DFT results

At the WC level, the (11-20) rhombohedral ordered NaTa0.5Nb0.5O3 surface [R-3, no. 148] (11.1 Å film) (remark: doubtful: it includes the strain energy of another functional's geometry) shows a surface energy of 1.1 J/m².
According to PBE+D3(BJ), S on the Te site (next to 2 Bi and 1 Sb) in triclinic Sc2BiSbSe4Te2 [P1, no. 1] (1 in 6) has a lattice constant a of 3.983 Å, a lattice constant b of 6.899 Å, a lattice constant c of 9.867 Å, a mean distance from the doped site to its 3 nearest neighbours of 2.667 Å and a change in volume per atom of -1.038 %.
According to PBEsol, the (100) surface of KHg2 [Imma] (5.1 Å film) has a theoretical band gap of 0.0 eV. As measured, bulk KHg2 (Imma) has a band gap of 0 eV (a metal, no gap).
According to HSE06@PBE, a neutral O monovacancy (next to 3 Al) in trigonal ordered AlIn0.5Ga0.5O3 [P-3m1, no. 164] (30-atom cell) has a theoretical widest gap near the Fermi level of 2.069 eV and a theoretical gap between filled and empty levels of 2.069 eV.
At the PBEsol level, MgW [Cmmm] (under -1% of biaxial strain in the (010) plane) shows a lattice constant a of 3.321 Å, a lattice constant b of 4.256 Å and a lattice constant c of 4.651 Å.
At the PBEsol level, GeSiN2O [Cm] shows a volume of 13 Å³ per atom.
At the revPBE level, the (100) monoclinic IrCoGeSi surface [P21, no. 4] (4.6 Å film) shows an ionization potential of 4.6 eV.
According to PBEsol, tetragonal SrCu2B2O6 [I4/mcm, no. 140] (remark: not the ground state) has a net magnetic moment of 0.0 μB per atom.
At the HSE06@PBE level, the (100) orthorhombic SrCl2 surface [Pnnm, no. 58] (6.6 Å film) shows an electron affinity of 2.1 eV.
According to HSE06, the (100) tetragonal SnSi2Ge3 surface [I-4m2, no. 119] (8.1 Å film, hydrogen-capped) has a theoretical band gap of 1.5 eV.
According to PBEsol, a neutral P monovacancy in trigonal Ga3PAs2 [P3m1, no. 156] (24-atom cell) has a mean outward shift of the defect site's first shell of neighbours of -0.172 Å and a largest shift of a host atom of 0.643 Å.
At the r²SCAN level, the (110) surface of Ta3MoCo2 [Fmm2] (4.2 Å film) (remark: doubtful: it includes the strain energy of another functional's geometry) shows a surface energy of 3.0 J/m².
According to PBEsol, monoclinic WGeSi [Cm, no. 8] (remark: doubtful: it includes the strain energy of another functional's geometry) has a formation energy of -0.2 eV per atom.
According to HSE06@PBE, a sheet of 2H-WTe2 [P63/mmc, no. 194] (3 layers) has an ionization potential of 4.6 eV.
According to HSE06, the (001) surface of TiO2(B) [C2/m] (19.0 Å film) has an electron affinity of 4.0 eV. In experiments on TiO2 (rutile, P42/mnm), the electron affinity is 4 eV (single crystal, vacuum-reduced n-type, derived using Au work function 4.9 eV, Au Schottky barrier height).
At the PBE0@PBE level, the (001) surface of MgTa2O6 [P42/mnm] (4.6 Å film) shows a theoretical smallest direct gap of 4.372 eV. In experiments on MgTa2O6 (P42/mnm), the optical gap is 4.28 eV (at an unstated temperature, from the absorption edge in transmission, on a single crystal).